monoclinic Bi3InTe6 [Cm], Sb replacing Te (site 6 of 6), 1/18 substitution by rVV10 => calculated largest energy gap near the Fermi level 0.287 eV, calculated HOMO-LUMO gap 0.000 eV
triclinic Pb7S2Te5 [P-1], Sb replacing Pb (next to 6 Te), 1/14 substitution by r2SCAN => unit cell dimension a 4.521 Å, unit cell dimension b 10.05 Å, lattice parameter c 10.95 Å, mean dopant–neighbour distance over the 6 closest atoms 3.116 Å, ΔV_atom/V_atom -0.679 %
Si2Te2I [P-1] by DD-r²SCANH => calculated largest energy gap near the Fermi level 2.296 eV, calculated HOMO-LUMO gap 2.296 eV
Ba5Al5Sn [P-6m2] by r2SCAN => unit cell dimension a 6.064 Å, lattice parameter c 11.25 Å [experiment: a = 6.051, c = 11.09 Å (diffraction)]
tetragonal LaCo4B4 [P42/n], (001)-oriented surface, 7.5 Å slab by HISS (remark: doubtful: it includes the strain energy of another functional's geometry) => surface energy γ 2.57 J m-2
CuC4N2H4Cl2, neutral Cl vacancy in a sheet, cell size N_atoms = 26 by WC => total magnetic moment per cell 1 μ_B, largest on-site spin moment 0.321 μ_B
rhombohedral WB2 [R-3m], (11-20)-oriented surface, 6.0 Å slab by r2SCAN => surface energy γ 2.99 J m-2
MnO2, (001) film, about 10 Å thick, with Se for the outermost O by r2SCAN => magnetic moment 1.05 Bohr magnetons per atom